First-principles data

- MoS2 in R3m, on the lattice of MoSe2: LDA (VWN) theoretical band-gap energy 0.46 eV
- BiAlO$_{3}$ in No. 167: PBEsol m$_{e}$* 0.44 m_0
- ordered ZnS$_{0.6}$Se$_{0.4}$ in No. 160: LDA V/N 20.2 A^3/atom
- In$_{2}$AlP$_{3}$ in No. 156, ε_[0001] = +0.8%, uniaxial: GFN1-xTB (tight binding) E$_{strain}$ 0.441 meV/atom, applied uniaxial stress (σ > 0 for tension) 0.749 GPa
- Li2AlPTe in P4/mmm, on the lattice of Li2GaPTe: PBEsol N(E) within ~0.2 eV of E$_{F}$ 0.194 states/eV per atom
- Nb$_{4}$CN$_{3}$ in No. 38, ordered, space group P$\bar{6}$m2: MACE-MPA-0 (machine-learned potential) energy relative to the Cmm2 ordering -18.33 meV/atom
- Mn3AlC in Pm-3m: r2SCAN net magnetization 1.25 μB/atom; vs lab value: saturation moment per atom 0.726 μB (powder, 77 K, Faraday balance)
- NbCrN$_{2}$ in No. 25, ε_[001] = +1.2%, uniaxial: PBEsol d$_{max}$ from N to its first coordination shell 2.166 Å, mean transverse normal strain -0.233 %
- cubic CoGe: PBEsol ΔH$_{f}$ -0.30 eV/atom
- GeBiSb$_{3}$Te$_{7}$ in No. 156, (0001)-plane biaxial strain: -1.2%: rev-vdW-DF2 E$_{strain}$ 2.044 meV/atom, mean biaxial stress (tension positive) -0.856 GPa
- ordered In$_{0.5}$Ga$_{0.5}$Sb in No. 156: LDA (remark: doubtful) G$_{H}$ 26.43 GPa, Young's modulus E in the Hill approximation 67.35 GPa, elastic modulus C$_{11}$ 86.76 GPa, elastic modulus C$_{12}$ 33.68 GPa, elastic modulus C$_{13}$ 25.18 GPa, elastic modulus C$_{33}$ 106.5 GPa
- BiSbSTe2 in R3m, +2% biaxial strain in the (0001) plane: PBE0@PBE theoretical E$_{g}$^dir 1.142 eV
- ScZnAlO4 in R3m, +2% biaxial strain in the (0001) plane, other dimensions held: PBEsol mean nearest-neighbour distance 1.946 Å, smallest first-neighbour distance of zinc 1.973 Å, d$_{max}$ from Zn to its first coordination shell 2.007 Å
- V$_{4}$HfCN$_{4}$ in No. 160: MACE-MPA-0 (machine-learned potential) V/N 9.4 A^3/atom
- In$_{2}$AlSb$_{2}$As in No. 156: PET-MAD-S 1.6 (machine-learned potential) (remark: without LO-TO splitting) maximum zone-center phonon frequency (no LO-TO splitting) 346 1/cm
- Cd$_{2}$Zn$_{6}$S$_{5}$Se$_{3}$ in No. 156, (11$\bar{2}$0)-plane biaxial strain: +0.5%: PBEsol hole conductivity effective mass (directional harmonic mean) 0.365 m_0, E$_{strain}$ 0.299 meV/atom, mean biaxial stress (tension positive) 0.581 GPa
- ordered HfS$_{1.5}$Se$_{0.5}$, two-dimensional (2D) nanosheet, uniaxial ΔL/L$_{0}$ = +3% along the in-plane direction orthogonal to a shortest lattice vector: PBE E$_{strain}$ 7.692 meV/atom, 2D uniaxial stress σ (positive in tension) 2.133 N/m
- TiV$_{2}$NbO$_{8}$ in No. 35: PBE d$_{max}$ from Ti to its first coordination shell 2.052 Å
- lithium niobate-type MgTiO$_{3}$: PBE+U (remark: without LO-TO splitting) maximum zone-center phonon frequency (no LO-TO splitting) 748 1/cm; vs lab value: MgTiO3 (R-3): highest zone-centre phonon 714 cm⁻¹ (powder, 293 K, Raman spectroscopy)
- Ba$_{3}$ZrSn$_{2}$O$_{9}$ in No. 164: PBE (remark: doubtful) hole conductivity effective mass (directional harmonic mean) 1.097 m_0
- MgCdZnO3 in P3m1, +4.5% uniaxial strain along [0001]: HSE06@PBE theoretical band-gap energy 1.79 eV
- ordered Hg$_{0.5}$Zn$_{0.5}$S in No. 160: AM05 V/N 22.2 A^3/atom
- rock salt CrN in No. 225: revPBE (remark: not the ground state) elastic modulus C$_{12}$ 118.3 GPa, elastic modulus C$_{44}$ 105.7 GPa, maximum site-projected spin moment 2.266 μ_B, ν$_{H}$ 0.264, aggregate compressional wave velocity V$_{P}$ 7.672 km/s, polycrystalline transverse sound velocity 4.345 km/s; vs lab value: ordered moment 2.4 μB (for Cr, in the orthorhombic phase below the Néel point, by neutron diffraction); CrN (Fm-3m): Poisson's ratio 0.22 (film)
- SnSSe in No. 8, (001)-plane biaxial strain: -2%: r2SCAN+D3(BJ) V/N 24.1 A^3/atom